{"formula": "hexagonal ZnS", "xc": "DFT-r2SCAN", "electron effective mass [m_e]": 0.20, "observed": "electron mass = 0.28 m_e (experimental value quoted from Madelung's 1992 compilation)"}